Simulation summary

Formula  Symmetry  Case  lab value  Theory  Volume [Å³/atom]
BaO<sub>4</sub>Sm<sub>2</sub>  Pnma  -  -  r2SCAN  17
NaCa2LaF8  I4/mmm  -  -  r2SCAN  14
BiMoO<sub>4</sub>  Pnna  -  -  r2SCAN  14
stannite-type CuInS<sub>4</sub>Zn<sub>2</sub>  -  -  -  r²SCAN+rVV10  20
Al<sub>2</sub>MgN<sub>4</sub>Si  I-42m  -  -  r2SCAN  10
Ag2TeSe2  C2/m  -  -  r²SCAN+rVV10  24
BaMg<sub>2</sub>O<sub>3</sub>  P-3m1  -  -  r2SCAN  13
chalcopyrite CuGaS<sub>2</sub>  -  -  volume 18.72 Å³/atom (diffraction)  HSE06+D3  18
CuCd2GaSe2S2  Cm  -  -  r²SCAN+rVV10  23
ScTi3N4  Cmmm  -  -  r2SCAN  10
CaO<sub>4</sub>Rh  Pbcn  -  -  r2SCAN  13
η-Hf<sub>3</sub>N<sub>2</sub>  R-3m  -  -  r2SCAN  14
In<sub>2</sub>Sb<sub>2</sub>C<sub>4</sub>N<sub>2</sub>H<sub>16</sub>Se<sub>7</sub>  C2/c  -  volume 15.86 Å³/atom (296 K, diffraction)  r²SCAN+rVV10  16
BFe<sub>6</sub>Ga<sub>2</sub>  P4/mmm  -  -  r2SCAN  12
Na8Sn  I4/mmm  -  -  r2SCAN  33
kesterite BeCu<sub>2</sub>S<sub>4</sub>Sn  -  -  -  r²SCAN+rVV10  18
NaO<sub>6</sub>SbTe  P-31c  -  -  r2SCAN  13
WMo2  Fmmm  -  -  r2SCAN  16
CaGd4O7  C2/m  -  -  r2SCAN  15
Si<sub>5</sub>Sr<sub>4</sub>Zn<sub>3</sub>  P6<sub>3</sub>/mmc  -  -  r2SCAN  24
ScSn3  Pm-3m  -  -  r2SCAN  24
CuLaOTe  P4/nmm  -  -  r²SCAN+rVV10  20
YbPtP  P-6m2  -  -  r2SCAN  19
HfMnGe  Pnma  -  -  r2SCAN  16
Li<sub>4</sub>O<sub>5</sub>Te  P-1  -  volume 9.12 Å³/atom (diffraction)  r2SCAN  9
bcc Tl  -  spin-paired calculation  Tl (Im-3m): volume 29.25 Å³/atom (diffraction)  r2SCAN  30
Ba<sub>4</sub>BrSe<sub>3</sub>  I4/mmm  -  -  r²SCAN+rVV10  36
Sc3Ge4  Cmcm  -  -  r2SCAN  19
Ti2Re  P-3m1  -  -  r2SCAN  16
ordered Cd<sub>0.5</sub>Zn<sub>0.5</sub>SiP<sub>2</sub>  I-4  -  -  r2SCAN  20
As<sub>2</sub>Cd  I4<sub>1</sub>22  -  -  optB86b-vdW  25
Fe3Ni12Zn  Im-3m  -  -  r2SCAN  11